Q: What does HSE06 give for the (010) surface of Hg2ZnS3 (space group Cmc21) (10.5 Å film)?
A: The calculated band-gap energy is 1.8 eV.

Task: estimate the PBEsol result for a (101̄0)-oriented surface of Zr₂Pd₄ZnAl intermetallic (space group No. 164) (thickness t = 7.4 Å).
Answer: calculated band-gap energy 0.0 eV

Q: What does LDA (VWN) give for a two-dimensional crystal of In₂Po₅ (space group No. 12) (layer count 2)?
A: The calculated band-gap energy is 0.5 eV.

Q: What does HISS give for a (100)-oriented surface of Cr₂NiB₂ (chromium nickel boride) (space group No. 71) (thickness t = 10.6 Å)?
A: The calculated band-gap energy is 0.0 eV.

Q: What does PBEsol give for a (100)-oriented surface of KLiCrO₄ (potassium lithium chromium oxide) (space group No. 82) (thickness t = 13.8 Å)?
A: The calculated band-gap energy is 2.9 eV.

Task: estimate the HSE06 result for the (110) surface of Pb2Sn2SSe3 (space group P4mm) (14.9 Å film).
Answer: calculated band-gap energy 0.6 eV

Task: estimate the HISS result for Mg5Rh4Ga2 (space group P-1).
Answer: calculated band-gap energy 0.0 eV

Q: What does WC give for CuBiSF2 (space group Cmcm)?
A: The calculated band-gap energy is 1.8 eV.

Task: estimate the PBEsol result for C14 ZrV₂.
Answer: calculated band-gap energy 0.0 eV
Experiment gives ZrV2 (Fd-3m) a band gap of 0 eV (a metal, no gap).

Q: What does r²SCAN+D3(BJ)-ATM give for a (110)-oriented surface of SrRhAuGa₂ intermetallic (space group No. 129) (thickness t = 6.5 Å)?
A: The calculated band-gap energy is 0.0 eV.

Q: What does HISS+SOC give for the ordered Hf₀.₅Zr₀.₅B₂(112̄0) surface (space group No. 191) (thickness t = 6.3 Å)?
A: The calculated band-gap energy is 0.0 eV.

Task: estimate the HSE06 result for Ba4Sr2N3H3 (space group C2/m).
Answer: calculated band-gap energy 2.6 eV

Q: What does HSE06 give for the Mo₃GeSi₅(010) surface (space group No. 44) (thickness t = 9.6 Å)?
A: The calculated band-gap energy is 0.0 eV.

Q: What does PBEsol give for WMo₁₀ intermetallic (space group No. 12)?
A: The calculated band-gap energy is 0.0 eV.

Task: estimate the TM result for A15 Nb3Ge (space group Pm-3n).
Answer: calculated band-gap energy 0.0 eV
Measurements on it find a band gap of 0 eV (A15, a metal, no gap).

Q: What does LDA give for ordered Ba₀.₂₅Ca₀.₇₅O (space group No. 221)?
A: The calculated band-gap energy is 1.9 eV.

Q: What does PBEsol give for the (110) surface of MnFe2PdNi2 (space group P4mm) (7.4 Å film)?
A: The calculated band-gap energy is 0.0 eV.

Task: estimate the HSE06 result for a (0001)-oriented surface of V₃C₂ (vanadium carbide) (space group No. 167) (thickness t = 4.6 Å).
Answer: calculated band-gap energy 0.0 eV

Q: What does N12 give for a (100) slab of LaPtRhGe₂ (lanthanum platinum rhodium germanide) (thickness ≈ 8 Å, indices referred to the ordered cell, Ir substituted for the outermost Pt)?
A: The calculated band-gap energy is 0.0 eV.

Task: estimate the HSE06 result for a (110) film of Fe4CoAl (about 8 Å thick, with Sn for the outermost Al).
Answer: calculated band-gap energy 0.0 eV

Q: What does HISS give for Mg₅Ni intermetallic (space group No. 123)?
A: The calculated band-gap energy is 0.0 eV.

Task: estimate the HSEsol result for a two-dimensional crystal of Sn₂HfSiO₆ (space group No. 146) (layer count 3).
Answer: calculated band-gap energy 2.9 eV

Q: What does TASK give for Ag2CdSnS3Se (space group Cm)?
A: The calculated band-gap energy is 1.2 eV.

Q: What does PBEsol give for Cu2HgGeTe4 (space group Fmm2)?
A: The calculated band-gap energy is 0.0 eV.

Q: What does r²SCAN give for a (001)-oriented surface of YPdGa intermetallic (space group No. 62) (thickness t = 7.5 Å)?
A: The calculated band-gap energy is 0.0 eV.

Task: estimate the PBEsol result for a (101̄1)-oriented surface of Rh₂AgSn₄ intermetallic (space group No. 166) (thickness t = 7.3 Å).
Answer: calculated band-gap energy 0.0 eV

Task: estimate the PBEsol result for the BPSe₄(100) surface (space group No. 82) (thickness t = 8.4 Å).
Answer: calculated band-gap energy 0.2 eV

Q: What does HSE06 give for a (001)-oriented surface of Ir₅Al₆ intermetallic (space group No. 71) (thickness t = 6.3 Å)?
A: The calculated band-gap energy is 0.0 eV.

Task: estimate the PBEsol result for the rhombohedral ScCuO₂(112̄0) surface (thickness t = 8.0 Å).
Answer: calculated band-gap energy 2.2 eV
Experiment gives bulk ScCuO2 (3-layer polytype, R-3m) an optical gap of 3.88 eV (powder, UV-vis absorption spectra).

Task: estimate the HSEsol result for Hf₆Re₂WPt₃ intermetallic (space group No. 65).
Answer: calculated band-gap energy 0.0 eV

Q: What does HSE06 give for Sc2Co2GeSi (space group P4mm)?
A: The calculated band-gap energy is 0.0 eV.

Q: What does rev-vdW-DF2 give for RhAsP (space group No. 14)?
A: The calculated band-gap energy is 0.5 eV.